Simulation summary

Calculations on an orthorhombic ZrTiSi$_2$(100) slab (Pmn2$_1$) (3.7 Å slab) with PBE yield an electron work function of 3.8 eV.

With rev-vdW-DF2, we obtain for a two-dimensional crystal of CdI2-type FeBr$_2$ (5L) an electron work function of 5.4 eV.

Calculations on a tetragonal CeGa$_2$Al$_2$(100) slab (I4/mmm) (4.2 Å slab) with PBEsol yield an electron work function of 4.2 eV.

With PBEsol, we obtain for a hexagonal NiS(11$\bar{2}$0) slab (5.1 Å slab) an electron work function of 5.2 eV.

With LDA, we obtain for a two-dimensional crystal of 1T-TaS$_2$ (2L) an electron work function of 5.3 eV. Experiment gives TaS2 (P-3m1) a work function of 5.2 eV.

Calculations on a (100) surface slab of WMoSi$_4$ (~8 Å slab cut parallel to {001} of the tetragonal parent structure, with Al occupying the outermost Si sites) with LDA yield an electron work function of 3.2 eV.

With LDA, we obtain for a two-dimensional crystal of trigonal HfSeTe (P$\bar{3}$m1) (1-layer-thick film) an electron work function of 5.0 eV.

Calculations on a monoclinic Sc$_4$AlN$_5$(100) slab (C2/m) (13.5 Å slab) with r²SCAN yield an electron work function of 3.3 eV.

With WC, we obtain for an orthorhombic Ti$_3$CN$_2$(001) slab (Immm) (18.2 Å slab) an electron work function of 2.7 eV.

With PBEsol, we obtain for an orthorhombic MoSiO$_4$(100) slab (Cmmm) (6.3 Å slab) an electron work function of 5.4 eV.

With PBE, we obtain for the (010) surface of MnP-type PdSi (Pnma) (5.2 Å film) an electron work function of 4.5 eV.

Calculations on an orthorhombic Pd$_2$GeSi(100) slab (Pmn2$_1$) (3.4 Å slab) with r²SCAN yield an electron work function of 4.8 eV.

Calculations on a beta-Sn$_3$N$_4$(10$\bar{1}$0) slab (7.6 Å slab) with PBE+D3 yield an electron work function of 5.7 eV.

Calculations on a rhombohedral ZnSiSb$_2$(11$\bar{2}$0) slab (R3m) (6.4 Å slab) with PBE yield an electron work function of 4.9 eV.

With PBE, we obtain for a trigonal TaSiC$_2$(11$\bar{2}$0) slab (P3m1) (4.8 Å slab) an electron work function of 4.2 eV.

With r²SCAN, we obtain for a (10$\bar{1}$0) surface slab of NbN (thickness ≈ 10 Å, Mo substituted for the outermost Nb) an electron work function of 3.8 eV.

Calculations on a Nb(001) slab (14.7 Å slab) with PBEsol yield an electron work function of 3.7 eV. In the lab, it shows a work function of 4.02 eV (bcc, single crystal, (001) face).

Calculations on a hexagonal Ru$_3$Ga(0001) slab (P6$_3$/mmc) (6.5 Å slab) with PBEsol yield an electron work function of 4.9 eV.

With PBE, we obtain for a hcp Zn(0001) slab (P6$_3$/mmc) (20.9 Å slab) an electron work function of 4.1 eV. Experimentally, the (0001) surface of Zn (P63/mmc) has a work function of 4.26 eV ((0001) face, photoelectric).

Calculations on a Ga-I(010) slab (11.5 Å slab) with LDA yield an electron work function of 4.6 eV. As measured, Ga (Cmce) has a work function of 4.2 eV.

Calculations on a sheet of SrHfTe6 (Amm2) (2 layers) with r2SCAN+D3(BJ)-ATM (remark: doubtful) yield an electron work function of 4.5 eV.

With PBE, we obtain for a tetragonal LiNiO$_2$(001) slab (I4$_1$/amd) (4.2 Å slab) an electron work function of 5.4 eV.

Calculations on the (100) surface of CrPAs (C2/m) (10.9 Å film) with r²SCAN yield an electron work function of 4.7 eV.

Calculations on the (11-20) surface of Ti4CoAlN2 (P-6m2) (7.3 Å film) with PBEsol yield an electron work function of 3.3 eV.

Calculations on a hexagonal TaNbN$_2$(11$\bar{2}$0) slab (P$\bar{6}$m2) (4.5 Å slab) with PBE yield an electron work function of 4.1 eV.

With PBEsol, we obtain for a hexagonal AgAl(11$\bar{2}$0) slab (P$\bar{6}$m2) (5.8 Å slab) an electron work function of 4.1 eV.

Calculations on a (001) surface slab of ThGe$_2$ (thickness ≈ 10 Å, Zr substituted for the outermost Th) with HSEsol yield an electron work function of 4.3 eV.

With PBE, we obtain for a two-dimensional crystal of monoclinic TaSn$_2$S$_5$Se (Cm) (2L) an electron work function of 5.7 eV.

Calculations on the (111) surface of PtCu3 (Pm-3m) (4.3 Å film) with PBEsol yield an electron work function of 5.2 eV.

With PBEsol, we obtain for a hexagonal TaNbC$_2$(11$\bar{2}$0) slab (P$\bar{6}$m2) (5.5 Å slab) an electron work function of 4.1 eV.

With PBE, we obtain for an orthorhombic FeCoB$_2$(010) slab (Pmc2$_1$) (3.9 Å slab) an electron work function of 4.6 eV.

Calculations on an orthorhombic NbWMo(100) slab (Fmm2) (4.8 Å slab) with PBE yield an electron work function of 3.9 eV.